{"formula": "CdBaSbF (100) surface", "sg": "P4/nmm", "case": "slab thickness = 7.0 Å", "xc": "HSE06@PBE", "electron affinity [eV]": 2.61}
{"formula": "GeSi5N8", "sg": "Pm", "case": "neutral missing Si atom (site 5 of 5), 28-atom cell, chemical potentials of the pure elements", "xc": "AM05", "remark": "doubtful: it includes the strain energy of another functional's geometry", "defect formation energy [eV]": 11.72}
{"formula": "PtSnS2Se2", "sg": "C2/m", "case": "2D sheet, 3 monolayers", "xc": "PBE+D3(BJ)", "ionization energy [eV]": 5.31}
{"formula": "CdZn4Te5", "sg": "R3m", "xc": "DFT-LDA", "remark": "doubtful: it includes the strain energy of another functional's geometry", "energy of formation [eV/atom]": -0.24}
{"formula": "CdPbSSe (10-10) surface", "sg": "P63mc", "case": "slab thickness = 3.6 Å", "xc": "DFT (PBE)", "ionization energy [eV]": 5.11}
{"formula": "Mo2W2S5Se3", "sg": "P3m1", "xc": "HSE06@PBE", "calculated widest gap near the Fermi level [eV]": 0.776, "calculated gap between filled and empty levels [eV]": 0.776}
{"formula": "Mo2WTa (110) surface", "sg": "Fm-3m", "case": "slab thickness = 4.5 Å", "xc": "r2SCAN+rVV10", "remark": "doubtful", "density of states within about 0.2 eV of the Fermi level [states/eV per atom]": 0.821}
{"formula": "SnGeSTe", "sg": "Cm", "xc": "PET-MAD-S 1.6 (machine-learned potential)", "shear modulus (Hill average) [GPa]": 14.97, "Young's modulus (Hill average) [GPa]": 37.06, "Poisson's ratio (Hill average)": 0.238, "longitudinal speed of sound in a polycrystal [km/s]": 2.877, "transverse speed of sound in a polycrystal [km/s]": 1.687, "elastic Debye temperature [K]": 184.0}
{"formula": "Al5PSbAs3", "sg": "P1", "case": "neutral As vacancy (site 1 of 3), 30-atom cell", "xc": "DFT (PBEsol)", "remark": "doubtful: the moment doesn't fit the electron count, so bands are partly filled on this k-mesh", "net spin moment of the cell [μB]": 0.665, "largest spin moment on one atom [μB]": 0.029}
{"formula": "AgGaO2", "sg": "I-42d", "xc": "MACE-MPA-0 (machine-learned potential)", "bulk modulus [GPa]": 91, "observed": "AgGaO2 (3-layer polytype, R-3m): bulk modulus = 169 GPa (powder, synchrotron XRD to 9.7 GPa)"}
{"formula": "Sn2SSe3", "sg": "P-3m1", "case": "substitutional Cl on the Se site (site 3 of 3), 5.56% Cl doping", "xc": "PBE+D3(BJ)", "lattice constant a [Å]": 3.806, "lattice constant c [Å]": 23.83, "mean distance from the doped site to its 3 nearest neighbours [Å]": 2.803, "change in volume per atom [%]": 0.432}
{"formula": "ScAlO3", "sg": "R-3", "case": "(11-20) surface, 10.0 Å film", "xc": "DFT (PBE)", "ionization energy [eV]": 6.18}
{"formula": "wolframite-type magnesium wolframate", "xc": "HSE06@PBE", "calculated smallest direct gap [eV]": 5.136, "observed": "optical gap = 4.17 eV (at an unstated temperature, by ultraviolet–visible spectroscopy, on a sample made by solid-state reaction)"}
{"formula": "Al4TeSeS2", "case": "2D sheet", "xc": "PBE0+D3(BJ)-ATM", "remark": "doubtful", "electron affinity [eV]": 3.39}
{"formula": "Na2BrF (110) surface", "sg": "P4/mmm", "case": "slab thickness = 8.4 Å", "xc": "DFT (PBE)", "ionization energy [eV]": 6.49}
{"formula": "AlGaInAs3 (11-20) surface", "sg": "P3m1", "case": "slab thickness = 6.2 Å", "xc": "PBEsol+D3", "calculated band gap [eV]": 0.41}